{"compound": "MgCu2", "space_group": "Fd-3m", "method": "PET-OMATPES (a learned potential that was trained on r2SCAN), at its own relaxed structure and not DFT's", "formation energy [eV per atom]": -0.14, "experimental value": "formation enthalpy -0.1159 eV/atom (calorimetry)"}
{"compound": "Sc5Pb3", "space_group": "P63/mcm", "method": "revTPSS", "formation energy [eV per atom]": -0.53, "experimental value": "formation enthalpy -490.4 kJ/mol, or -0.6353 eV/atom (high-temperature direct synthesis calorimetry)"}
{"compound": "antifluorite disodium selenide", "method": "MS2", "volume [Å³ per atom]": 25.7, "experimental value": "volume 26.31 Å³/atom (diffraction)"}
{"compound": "LuNiC2", "space_group": "Amm2", "method": "rev-vdW-DF2", "volume [Å³ per atom]": 11.4}
{"compound": "strontium chromate(VI) (SrCrO4)", "space_group": "P21/c", "system": "at the r2SCAN geometry", "method": "PBE0", "calculated band gap [eV]": 5.05, "experimental value": "band gap 2.44 eV (powder, UV-visible diffuse reflectance)"}
{"compound": "TlGaTe2", "space_group": "I4/mcm", "method": "OFR2", "lattice constant a [Å]": 8.420, "lattice constant c [Å]": 6.813, "experimental value": "a = 8.429, c = 6.865 Å (diffraction)"}
{"compound": "Nb2CAs MAX phase", "space_group": "P63/mmc", "method": "AM05", "remark": "the same as without the splitting, since it is a metal in AM05", "highest phonon at Γ with LO-TO splitting [cm⁻¹]": 633}
{"compound": "K3Ta2AsS11", "space_group": "Cc", "method": "r2SCAN+D4", "calculated band gap [eV]": 2.12, "experimental value": "optical gap 2.21 eV (powder, electronic absorption spectroscopy)"}